tetragonal tantalum mononitride [I4₁md], +1.6% (001) biaxial strain by WC -> calculated lowest direct band-gap energy E_dir 0.680 eV
hexagonal Sn-Cu compound SnCu [P6/mmm] by DFT-LDA -> mean atomic volume 18.1 Å³ per atom [expt.: SnCu (P63/mmc): volume 19.33 Å³/atom (diffraction)]
cubic lithium tantalum ruthenium germanide LiTaRuGe [F4̄3m] by MS2 -> mean atomic volume 13.9 Å³ per atom
BeAg2I2Br2 [Fmm2] by DFT (PBEsol) -> calculated bandgap 2.31 eV
monoclinic Pd-Sn compound Pd₅Sn [C2/m], -3% (010) biaxial strain by r2SCAN meta-GGA -> lowest ω_opt(Γ) (< 0 if imaginary) 88.19 1/cm
orthorhombic BeGePAs [I2₁2₁2₁] by PET-OMat-S (machine-learned potential) -> mean atomic volume 19.0 Å³ per atom
tetragonal Mo-Al compound Mo₂Al [I4/mmm] by TPSS -> formation energy -0.14 eV atom⁻¹
monoclinic In₄I₂BrCl [Cm] by DFT (PBEsol) -> Hill shear modulus 6.45 GPa, Young's modulus (Voigt–Reuss–Hill average) 16.88 GPa, highest zone-center phonon frequency of the computed cell 198.1 1/cm, alloy formation enthalpy from the P1̄ parent compounds In₂IBr and In₂ICl 1.464 meV atom⁻¹, Poisson's ratio (Hill) 0.308, speed of sound (longitudinal, polycrystalline) 2.256 km/s
tetragonal lanthanum yttrium indium nitride La₂YInN [P4/mmm] by PET-OMAD-S (machine-learned potential) (remark: doubtful: the cell and its end members may not have kept one structure) -> alloy formation enthalpy from the Pm3̄m parent compounds La₃InN and Y₃InN 47.57 meV atom⁻¹
monoclinic potassium dioxodithiomolybdate [C2/c] by HSE12s -> mean atomic volume 24.2 Å³ per atom
MgCr2O5 [Cmcm] by HISS -> calculated bandgap 0.00 eV
rhombohedral lead metastannate [R3̄c] by DFT (PBEsol) -> mean atomic volume 13.5 Å³ per atom [expt.: PbSnO3 (Fd-3m): volume 15.39 Å³/atom (diffraction)]
tetragonal indium bismuth telluride In₃BiTe₄ [I4/mmm] by HSE06 hybrid DFT (remark: doubtful) -> density of states within about 0.2 eV of the Fermi energy 0.503 states/eV per atom
rhombohedral Ga₂Al₂PN₃ [R3m] by PET-MAD-S 1.6 (machine-learned potential) -> formation energy -0.84 eV atom⁻¹
trigonal calcium iridium rhodium oxide CaIrRhO₆ [P312] by r2SCAN meta-GGA -> magnetic moment 0.23 μ_B/atom
cubic V-Zn compound VZn₃ [Fm3̄m] by DFT-LDA (remark: doubtful: differences from other cells or methods may come from unequal k-meshes, smearings or other settings) -> largest local spin magnetic moment μ_spin 1.756 μB